Computed values

Hg2XeF6 (Cmce) was studied in GW (G0W0@r2SCAN), where its computed band gap equals 3.50 eV. Within r2SCAN+rVV10, monoclinic GaTaMoO7 (P21/c, #14) (spin-restricted) is found to have a computed band gap of 2.66 eV. rhombohedral SrSn2As2 (R-3m, #166) was studied in r2SCAN+rVV10, where its computed band gap equals 0.00 eV. SrMg4O5 (R-3m) was studied in r2SCAN meta-GGA, where its computed band gap equals 3.03 eV. trigonal Bi2O3 (P-3m1, #164) was studied in HSE06 hybrid DFT, where its computed band gap equals 1.98 eV. When Bi2O3 (α) is measured, the band gap is 2.85 eV (indirect). rhombohedral MgAl2SbAsSe4 (R3m, #160) was studied in G0W0 with spin-orbit coupling, where its computed band gap equals 1.96 eV. LiCd2GaTe4 (I-42m) was studied in HSE06 hybrid DFT, where its computed band gap equals 2.17 eV. triclinic CuFeO(OH)2F (P-1, #2) was studied in r2SCAN+U+rVV10, where its computed band gap equals 2.18 eV. Within vdW-DF-cx, cubic GaSe (Pa-3, #205) is found to have a computed band gap of 0.09 eV. As measured, GaSe (layered) has a band gap of 2.05 eV (300 K, direct). Within r2SCAN meta-GGA, Cr2FeP3 (P21/c) is found to have a computed band gap of 0.00 eV. La(ClO2)(SO4) (P21/c) (no spin) was studied in r2SCAN+rVV10, where its computed band gap equals 3.21 eV. tetragonal Cs9TaAs8I6 (P4, #75) (start: HSE06) was studied in GW (G0W0@HSE06), where its computed band gap equals 3.74 eV. pentahydrite (MgSO4·5H2O) was studied in HSE06 hybrid DFT, where its computed band gap equals 7.42 eV. triclinic MgBe3O4 (P1, #1) was studied in HSE06 hybrid DFT, where its computed band gap equals 6.49 eV. orthorhombic La3MoS6 (Pnnm, #58) was studied in HSE06+D3, where its computed band gap equals 1.08 eV. cubic Cd3RhO6 (Ia-3, #206) was studied in HSE06 hybrid DFT, where its computed band gap equals 0.87 eV. Li5BiO (Cmme) was studied in r2SCAN meta-GGA, where its computed band gap equals 0.72 eV. Within HSE06 hybrid DFT, tetragonal Be2SiO4 (I-42d, #122) is found to have a computed band gap of 8.05 eV. When Be2SiO4 (R-3) is measured, the band gap is 8.5 eV (single crystal, 300 K, estimate from VUV reflection and luminescence excitation spectra). Within GW (G0W0@r2SCAN), tetragonal Cs4Pb8Sn (I4mm, #107) (start: r²SCAN) is found to have a computed band gap of 1.32 eV. Within HSE06 hybrid DFT, triclinic V9Si8O23F4 (P-1, #2) is found to have a computed band gap of 3.53 eV. Within HSE06 hybrid DFT, tetragonal BaCdOS (I-4m2, #119) is found to have a computed band gap of 1.29 eV. Within HSE06 hybrid DFT, SrAl2F8 (Cmmm) is found to have a computed band gap of 9.38 eV. Within r2SCAN+rVV10, tetragonal AuAs2P (I-42d, #122) is found to have a computed band gap of 0.00 eV. monoclinic ReN2 (P21/c, #14) was studied in HSE06 hybrid DFT, where its computed band gap equals 0.17 eV. Within HSE06 hybrid DFT, tetragonal Na2HgZnBr4 (I-42m, #121) is found to have a computed band gap of 3.63 eV. Within HSEsol, hexagonal LiBaAs (P-6m2, #187) is found to have a computed band gap of 1.13 eV. hexagonal Y3SiN4F (P63mc, #186) was studied in HSE06 hybrid DFT, where its computed band gap equals 3.00 eV. PbSn3Te4 (Pm-3m) was studied in HSE06 hybrid DFT (remark: without spin-orbit coupling), where its computed band gap equals 0.21 eV. tetragonal LaYSc2O6 (P42mc, #105) was studied in r2SCAN meta-GGA, where its computed band gap equals 4.39 eV. Within r2SCAN meta-GGA, ScGa5As (P21/c) is found to have a computed band gap of 0.00 eV. monoclinic Zn2MnO3 (Cm, #8) was studied in r2SCAN+U, where its computed band gap equals 0.78 eV. Within r2SCAN+rVV10, monoclinic YBiCoS5 (P21, #4) is found to have a computed band gap of 0.27 eV.